RuNi (P4/mmm) by DFT (r2SCAN) -> ab-plane electron-phonon resistivity at room temperature 10.45 uOhm cm, phonon-induced electrical resistivity in the c direction at room temperature 11.20 uOhm cm, EPC constant λ 0.530, mean free path of electrons at room temperature 4.673 nm
NiAs-type IrSn (P63/mmc), +1.6% biaxial strain in the (0001) plane, other dimensions held by DFT-PBEsol -> ab-plane electron-phonon resistivity at room temperature 8.403 uOhm cm, phonon-induced electrical resistivity in the c direction at room temperature 17.75 uOhm cm, EPC constant λ 0.322, mean free path of electrons at room temperature 11.48 nm
C15 HfZn2 (Fd-3m), +1.6% biaxial strain in the (001) plane by DFT (r2SCAN) -> ab-plane electron-phonon resistivity at room temperature 57.10 uOhm cm, phonon-induced electrical resistivity in the c direction at room temperature 65.56 uOhm cm, EPC constant λ 0.757, mean free path of electrons at room temperature 2.031 nm
TiMoN2 (P-6m2) by DFT (r2SCAN) (remark: doubtful) -> ab-plane electron-phonon resistivity at room temperature 33.33 uOhm cm, phonon-induced electrical resistivity in the c direction at room temperature 96.03 uOhm cm, EPC constant λ 0.174, mean free path of electrons at room temperature 8.210 nm
D022 titanium trialuminide by DFT (r2SCAN) -> ab-plane electron-phonon resistivity at room temperature 9.359 uOhm cm, phonon-induced electrical resistivity in the c direction at room temperature 10.16 uOhm cm, EPC constant λ 0.170, mean free path of electrons at room temperature 15.88 nm [expt.: TiAl3 (I4/mmm): resistivity = 20 μΩ cm (film, approximate value)]
Ti2Cd (I4/mmm) by DFT-PBEsol -> ab-plane electron-phonon resistivity at room temperature 35.36 uOhm cm, phonon-induced electrical resistivity in the c direction at room temperature 37.23 uOhm cm, EPC constant λ 0.411, mean free path of electrons at room temperature 6.724 nm
AlB2-type lutetium diboride by DFT-PBEsol (remark: doubtful) -> ab-plane electron-phonon resistivity at room temperature 9.196 uOhm cm, phonon-induced electrical resistivity in the c direction at room temperature 10.35 uOhm cm, EPC constant λ 0.358
niobium mononitride (NbN) (#189) by DFT (r2SCAN) -> ab-plane electron-phonon resistivity at room temperature 13.95 uOhm cm, phonon-induced electrical resistivity in the c direction at room temperature 15.64 uOhm cm, EPC constant λ 0.129, mean free path of electrons at room temperature 27.01 nm [expt.: NbN (Fm-3m): electron–phonon coupling constant = 0.906 (by McMillan's formula); NbN (cubic, Fm-3m): resistivity = 58 μΩ cm; NbN (phase not stated): resistivity = 78 μΩ cm]
NiAl2 (P-3m1) by DFT (r2SCAN) -> ab-plane electron-phonon resistivity at room temperature 6.585 uOhm cm, phonon-induced electrical resistivity in the c direction at room temperature 6.348 uOhm cm, EPC constant λ 0.252, mean free path of electrons at room temperature 16.43 nm
NiAs-type NiTe (P63/mmc) by DFT-PBEsol -> ab-plane electron-phonon resistivity at room temperature 18.16 uOhm cm, phonon-induced electrical resistivity in the c direction at room temperature 13.48 uOhm cm, EPC constant λ 0.499, mean free path of electrons at room temperature 6.029 nm
MoVN₂ (#187) by DFT-PBEsol -> ab-plane electron-phonon resistivity at room temperature 8.881 uOhm cm, phonon-induced electrical resistivity in the c direction at room temperature 148.5 uOhm cm, EPC constant λ 0.261, mean free path of electrons at room temperature 9.686 nm
CaCu5-type LaCu₅ by DFT-PBEsol -> ab-plane electron-phonon resistivity at room temperature 31.77 uOhm cm, phonon-induced electrical resistivity in the c direction at room temperature 14.24 uOhm cm, EPC constant λ 0.461, mean free path of electrons at room temperature 5.383 nm